First-principles data

BaLaFeHfO6 (Pc) by HSE => theoretical smallest direct gap 3.75 eV, mass density 7.61 g/cm^3, signed distance to the hull of all other phases (positive above) 37 meV/atom
Li2ZrO3 (No. 63) by HSE => theoretical smallest direct gap 5.09 eV, theoretical band gap in the presence of spin-orbit coupling 4.57 eV [observed: Li2ZrO3 (C2/c): smallest direct gap 5.5 eV (powder, UV-vis diffuse reflectance)]
Na3LiSi3B9 (No. 166) by HSE => theoretical smallest direct gap 2.03 eV
ordered Ba0.5Sr0.5SiN2 (No. 61) by HSE => theoretical smallest direct gap 4.15 eV
ordered MoSe1.5S0.5 (No. 160) by HSE => theoretical smallest direct gap 1.86 eV, theoretical band gap in the presence of spin-orbit coupling 1.51 eV
Ta2NbO7F (Cm) by HSE => theoretical smallest direct gap 3.95 eV
Ba2GaNbO6 (No. 194) by HSE => theoretical smallest direct gap 3.41 eV, theoretical band gap in the presence of spin-orbit coupling 3.36 eV
CaPtSiO5 (No. 19) by HSE => theoretical smallest direct gap 2.77 eV
KBa3ZnTa3N8 (No. 14) by HSE => theoretical smallest direct gap 3.36 eV, theoretical band gap in the presence of spin-orbit coupling 3.24 eV
KZr2N3 (I4/mmm) by HSE => theoretical smallest direct gap 2.17 eV, theoretical band gap in the presence of spin-orbit coupling 2.14 eV
Y2HfS5 (No. 12) by HSE => theoretical smallest direct gap 2.57 eV, theoretical band gap in the presence of spin-orbit coupling 2.31 eV
La4In2Se7 (No. 11) by HSE => theoretical smallest direct gap 1.57 eV